First-principles data

r2SCAN predicts that ZnSnS [P3m1] has a volume of 20.7 Å³/atom.
r2SCAN+D3(BJ) predicts that skippenite (Bi2Se2Te) [R-3m] (+3.6% uniaxial strain along [0001]) has a volume of 31.6 Å³/atom. In experiments on unstrained Bi2Se2Te (R-3m), the volume is 29.43 Å³/atom (diffraction).
PBEsol gives molybdenum(III) chloride [Pm-3m] (at a pressure of 1.5 GPa) a volume of 25.8 Å³/atom. Measurements on MoCl3 (C2/c) at ambient pressure find a volume of 22.32 Å³/atom (diffraction).
PBEsol predicts that CrMoPt6 [P-6m2] has a volume of 14.7 Å³/atom.